| compound | space group | case | expt. | functional | remark | result |
|---|---|---|---|---|---|---|
| CoNbSi | F-43m, no. 216 | +3% uniaxial strain along [111] | - | r²SCAN50 | - | calculated Eg (direct) 3.682 eV |
| Al4NPAs2 | Pm, no. 6 | - | - | GFN1-xTB (tight binding) | - | Debye temperature from elastic constants 382.4 K |
| Zr2AgAl | P4/mmm | +1.5% uniaxial strain along [110] | - | MS-B86bl | - | average band velocity magnitude at EF 3.587 10⁵ m/s; energy relative to the unstrained structure 1.232 meV/atom; σ (uniaxial, tension positive) 1.611 GPa |
| Zr3S2Se4 | R3, no. 146 | at 0.5 GPa | - | r²SCAN+D3(BJ) | without LO-TO splitting | maximum zone-center phonon frequency (no LO-TO splitting) 308 cm^-1 |
| L12 PtFe3 | Pm-3m, no. 221 | -1.2% biaxial strain in the (110) plane | unstrained PtFe3 (Pm-3m): ordered moment = 2.7 μB (for Fe) | TM | - | DOS within ~0.2 eV of EF 0.975 states/eV per atom; average band velocity magnitude at EF 3.265 10⁵ m/s; spin polarization P close to the Fermi level -61.39 %; largest local spin magnetic moment μ_spin 2.752 μ_B; energy relative to the unstrained structure 0.752 meV/atom; half-trace of the in-plane stress tensor (compression negative) -1.548 GPa |
| Al2GaScN4 | Cmmm, no. 65 | -1.5% uniaxial strain along [100] | - | PET-OMAD-S (machine-learned potential) | - | mean atomic volume 9.3 Å³ per atom |
| tungsten diboride | R-3m, no. 166 | - | - | PET-OMat-S (machine-learned potential) | without LO-TO splitting | maximum zone-center phonon frequency (no LO-TO splitting) 889 cm^-1 |
| Ga2BP3 | I-4m2, no. 119 | - | - | DFT (LDA) | doubtful: it includes the strain energy of another functional's geometry | E_form -0.20 eV per atom |
| FePt2Ni | P4/mmm | -0.75% uniaxial strain along [001] | - | MACE-MPA-0 (machine-learned potential) | - | lowest ω_opt(Γ) (< 0 if imaginary) 106.6 cm^-1 |
| IrSrO6I | P312, no. 149 | - | - | DFT (r2SCAN) | - | E_form -1.25 eV per atom |
| Al2Ga2As3Sb | Amm2, no. 38 | - | - | GFN1-xTB (tight binding) | without LO-TO splitting | maximum zone-center phonon frequency (no LO-TO splitting) 336 cm^-1 |
| In2Sc3YN6 | P2/m, no. 10 | - | - | r²SCAN+SOC | - | E_form -1.35 eV per atom |
| Sr2Fe2OS2Cl2 | I4/mmm | -1% uniaxial strain along [001] | - | MACE-MPA-0 (machine-learned potential) | - | lowest ω_opt(Γ) (< 0 if imaginary) -72.02 cm^-1 |
| MoCuAl | Fmmm | - | - | SevenNet-0 (machine-learned potential) | doubtful: it relaxed to a cell whose proportions differ from the given one's by over 8% | E_form -0.08 eV per atom |
| Ca2SrTi2O7 | I4/mmm | - | - | r²SCAN+D3(BJ) | - | calculated band gap 2.28 eV |
| HgSiTe | Pmn2_1, no. 31 | - | - | DFT (r2SCAN) | without LO-TO splitting | maximum zone-center phonon frequency (no LO-TO splitting) 230 cm^-1 |